First-principles data

Within HSE06, beta-InGaO$_3$ is found to have a theoretical max. energy gap near E$_F$ of 3.133 eV and a theoretical energy separation between the highest filled and lowest empty states of 3.133 eV. As measured, InGaO3 (C2/m) has a band gap of 3.3 eV (β-Ga2O3 type, approximate).
Within PBE+D3(BJ), Mg$_2$SnPbO$_4$ (space group No. 107) (remark: doubtful: the cell and its end members may not have kept one structure) is found to have a mixing enthalpy with respect to I4mm Sn$_3$PbO$_4$ and I4mm Mg$_3$PbO$_4$ of 21.56 meV atom⁻¹.
The (010) surface plane of IrPd$_3$ (space group No. 11) (3.9 Å thin film) was studied in PBEsol, where its workfunction equals 5.30 eV.
Within rSCAN, an isolated sheet of BN (boron nitride) (space group No. 187) (thickness 1 layer) is found to have an EA of 0.89 eV. In the lab, BN (cubic, F-43m) shows an electron affinity of -0.3 eV.
A bismuth-for-tellurium substitution in WSTe (space group No. 187) (on 1 of 8 sublattice sites) was studied in r²SCAN, where its theoretical energy separation between the highest filled and lowest empty states equals 0.000 eV.
Hf$_6$ZrN$_7$ (space group No. 12) was studied in r²SCAN, where its N(E) within ~0.4 eV of E$_F$ equals 0.301 states/eV per atom.
The (010) surface plane of ordered Ta$_{0.5}$Nb$_{0.5}$P (space group No. 7) (4.7 Å thin film) was studied in PBEsol, where its surface energy per unit area equals 2.32 J/m^2.
A neutral O vacancy (site 2 of 6) in Al3GaO6 (space group Cm) (30-atom cell) was studied in HSEsol, where its theoretical max. energy gap near E$_F$ equals 4.167 eV and its theoretical energy separation between the highest filled and lowest empty states equals 4.167 eV. In the lab, Al3GaO6 (alloy, R-3c) shows a band gap of 7.88 eV (film, XPS energy-loss onset).